Computed values

Y2PSe (P4/mmm) was studied in r2SCAN+rVV10, where its cell volume per atom equals 23.1 A^3/atom.

In experiments on MgTe2 (Pa-3), the volume is 28.89 Å³/atom (diffraction). pyrite-type magnesium ditelluride (Pa3̄, cubic) was studied in hybrid DFT (HSE06), where its cell volume per atom equals 29.3 A^3/atom.

rhombohedral CaAl₂TiN₄ (R3̄m, rhombohedral) was studied in hybrid DFT (HSE06), where its cell volume per atom equals 11.1 A^3/atom.

Within r2SCAN+U, Gd3BiTi4O14 (P21) is found to have a cell volume per atom of 12.1 A^3/atom.

Within HSEsol, monoclinic CsCuZnTiS₄ (P2, monoclinic) is found to have a cell volume per atom of 27.0 A^3/atom.

triclinic Nb₂SiTe₄ (P1̄, triclinic) was studied in r2SCAN+rVV10, where its cell volume per atom equals 25.9 A^3/atom.

In the lab, AgInS2 (R-3m) shows a volume of 19.76 Å³/atom (diffraction). Within r2SCAN+rVV10, CuAu-ordered silver indium sulfide is found to have a cell volume per atom of 24.2 A^3/atom.

Within hybrid DFT (HSE06), cubic Ba₂AuP (Fm3̄m, cubic) is found to have a cell volume per atom of 30.6 A^3/atom.

MgAs2Se4 (C2/m) was studied in DFT (r2SCAN), where its cell volume per atom equals 26.1 A^3/atom.

Within revTPSS, Ca6Pb2ON (Fm-3m) is found to have a cell volume per atom of 23.1 A^3/atom.

orthorhombic YTaRu₃OsSn₂ (Pmm2, orthorhombic) was studied in DFT (r2SCAN), where its cell volume per atom equals 16.9 A^3/atom.

Sc3ZrN4 (R-3m) was studied in DFT (r2SCAN), where its cell volume per atom equals 11.5 A^3/atom.